Simulation summary

## SrPb3 (Pm-3m, no. 221)
r²SCAN results
average DOS within approximately ±0.4 eV of the Fermi level: 0.429 states/eV per atom

## MgCdS2 (P-4m2)
r²SCAN results
elastic Debye temperature θ_D: 271.1 K

## FeCoPt4Ni2 (100) (I4/mmm, no. 139), 9.5 Å film
PBEsol results
mean NN distance: 2.576 Å
vertical distance between the film's topmost and bottommost nuclei: 7.519 Å
minimum distance between any two atoms: 2.544 Å

## Sc2AlN3, (100) film, about 11 Å thick ({211} on the underlying cubic axes), with In for the outermost Sc
EV93 results
electron work function: 4.46 eV

## Ba2Au3Zn4Sn (P-4m2, no. 115)
PBEsol results
remark: doubtful: it relaxed to a cell whose proportions differ from the given one's by over 8%
average DOS within approximately ±0.4 eV of the Fermi level: 0.499 states/eV per atom

## C54 RuAl2
HSE06 results
calculated bandgap energy: 0.59 eV
experiment: band gap = 0.3 eV (polycrystal, 95% dense, Arrhenius fit of resistivity above 500 K)

## Cs2PtHgBr6 (I4/mmm, no. 139)
SCAN+rVV10 results
calculated bandgap energy: 1.18 eV

## TaNb4Cu4Si4 (I4/m, no. 87)
r2SCAN+rVV10 results
average DOS within approximately ±0.4 eV of the Fermi level: 0.303 states/eV per atom

## Zr2Sn (P4/nmm), (100) surface, 10.2 Å film
r2SCAN+rVV10 results
electron work function: 3.87 eV

## NbVB (I4/mmm, no. 139), neutral niobium vacancy, 30-atom cell, from the pure elements
r2SCAN+SOC results
ΔE_f: 5.96 eV

## Sr2MgAg (P4/mmm), Zn substituting for Mg, 1 in 8
r²SCAN results
average DOS within approximately ±0.4 eV of the Fermi level: 0.782 states/eV per atom

## Co4ZnGa3 (10-10) (R-3m, no. 166), 3.5 Å film
r²SCAN results
net spin moment: 0.73 μB/atom

## InSn2Te3 (11-20) (P-3m1, no. 164), 8.8 Å film
r²SCAN results
surface formation energy: 0.21 J/m^2

## MnV5Co8Ga2 (Amm2)
r²SCAN results
average DOS within approximately ±0.4 eV of the Fermi level: 0.540 states/eV per atom
DOS spin polarization near E_F: 87.03 %
maximum site-projected spin moment: 3.359 Bohr magnetons
ΔH_mix relative to Mn3Co4Ga (I4/mmm) and V3Co4Ga (I4/mmm): -14.72 meV/atom

## Pb2Sn2SSe3 (110) (P4mm, no. 99), 6.0 Å film
LDA results
calculated bandgap energy: 0.97 eV

## YCu2Zn (100) (Pnma, no. 62), 6.8 Å film
LDA results
remark: doubtful: it includes the strain energy of another functional's geometry
surface formation energy: 1.96 J/m^2

## Sn2PtSe6 (P-31m, no. 162)
r2SCAN+rVV10 results
effective mass of electrons: 0.49 m_e

## TiTa2Ru4Al (R-3m), (11-20) surface, 8.7 Å film
HSE06 results
calculated bandgap energy: 0.00 eV

## YWB4 (010) (Pbam, no. 55), 17.4 Å film
PBEsol results
electron work function: 4.35 eV

## Ca2RuRhO6 (C2/m, no. 12)
SevenNet-0 (machine-learned potential) results
lowest optical-branch frequency at the BZ center (negative for an imaginary mode): 94.04 cm^-1

## Fe3Ni5 (11-20) (R3m, no. 160), 4.9 Å film
EAM (force field) results
surface formation energy: 1.87 J/m^2

## Li6Nb2PO6 (P1, no. 1), far pair
HISS results
remark: doubtful
calculated widest band gap in the vicinity of the Fermi level: 1.493 eV

## PtNi3O6 (R3, no. 146), neutral antisite platinum on the nickel sublattice (site 1 of 3), 40-atom cell
PBEsol results
net spin magnetic moment per cell: 0.000 Bohr magnetons
maximum site-projected spin moment: 1.307 Bohr magnetons

## RuCu8Al3 (P3m1, no. 156), neutral aluminum vacancy (next to 13 Cu and 1 Ru), 48-atom cell
rev-vdW-DF2 results
average DOS within approximately ±0.4 eV of the Fermi level: 0.354 states/eV per atom